When hexagonal La2O2S (with r2SCAN cell and atomic positions) is calculated with G0W0 and the Bethe-Salpeter equation, for the lowest exciton, which may be dark or indirect (remark: estimated for the indirect exciton, with the direct one at 5.00 eV), the calculated optical band gap is 4.26 eV. In experiments on Tl2TeI6 (P21/c), the optical gap is 1.47 eV (optical). We ran G0W0@r²SCAN, plus r²SCAN's shift by spin-orbit coupling on Tl2TeI6 [P2_1/c] (geometry optimized at the r²SCAN+rVV10 level) and found that its calculated band gap is 2.23 eV. In the lab, BaMgF4 (Cmc21) shows a = 4.127, b = 14.514, c = 5.82 Å (250 K, diffraction, on the paper's own axes). We ran HSE06 on BaMgF4 [Cmc2_1] and found that its a-axis lattice constant is 4.115 Å, its length of lattice vector b is 14.710 Å and its c-axis lattice parameter is 5.858 Å. When Co3Sn2S2 [R-3m] is calculated with HSEsol, the Debye temperature (ΘD) is 374 K. When Ba2SmInSe5 [Cmc2_1] is calculated with PBE+D3, the E_form is -1.67 eV per atom. We ran G0W0 and the Bethe-Salpeter equation, for the lowest exciton, which may be dark or indirect on Na2CdGe2Se6 [Cc] (geometry optimized at the r²SCAN+rVV10 level) and found that its calculated optical band gap is 2.78 eV. Measurements on VAu2 (Cmcm) find a volume of 15.93 Å³/atom (diffraction). We ran rev-vdW-DF2 on VAu2 [Cmcm] and found that its volume per atom is 16.4 Å³ per atom. In the lab, InSb2Se4Br (C2/m) shows a band gap of 1.35 eV (UV-vis diffuse reflectance). When InSb2Se4Br [C2/m] is calculated with HSE06, corrected for spin-orbit coupling, the calculated smallest valence-to-conduction band separation at the same k-point is 1.67 eV. When CsLu7S11 [Cmce] (geometry optimized at the r²SCAN+rVV10 level) is calculated with HSE06 with spin-orbit coupling, the calculated smallest valence-to-conduction band separation at the same k-point is 2.86 eV. We ran RPBE on CaIrO3 [Cmcm] and found that its elastic stiffness c33 is 305 GPa, its elastic stiffness c44 is 49.4 GPa and its elastic stiffness c66 is 57.4 GPa. Experiment gives CaSnO3 (Pnma) a volume of 12.42 Å³/atom (diffraction). When CaSnO3 [Pnma] is calculated with revPBE, the volume per atom is 13.1 Å³ per atom. Experiment gives Ti3GeC2 (P63/mmc) a = 3.09, c = 17.764 Å (powder X-ray diffraction). When Ti3GeC2 [P6_3/mmc] is calculated with optB86b-vdW, the a-axis lattice constant is 3.083 Å and the c-axis lattice parameter is 17.762 Å. Measurements on CsI (Pm-3m) find an electronic permittivity of 3.07. We ran revPBE on CsCl-type CsI [Pm-3m] and found that its ε_inf is 2.94. Experimentally, CoF2 (P42/mnm) has a = 4.7, c = 3.19 Å (rutile). We ran LAK on rutile CoF2 and found that its a-axis lattice constant is 4.697 Å and its c-axis lattice parameter is 3.222 Å. In experiments on NaBrO3 (P213), the C44 is 15 GPa (cubic, single crystal, 298 K). We ran r²SCAN+D3 on NaBrO3 [P2_13] and found that its elastic stiffness c33 is 68.6 GPa, its elastic stiffness c44 is 17.5 GPa and its elastic stiffness c66 is 17.5 GPa. When Nb3Pb (Pm-3n) is measured, the formation enthalpy is -41.6 kJ/mol (high-temperature direct synthesis calorimetry). When A15 Nb3Pb [Pm-3n] is calculated with PET-OMat (a learned potential that was trained on PBE), at its own relaxed structure and not DFT's, the E_form is 0.11 eV per atom.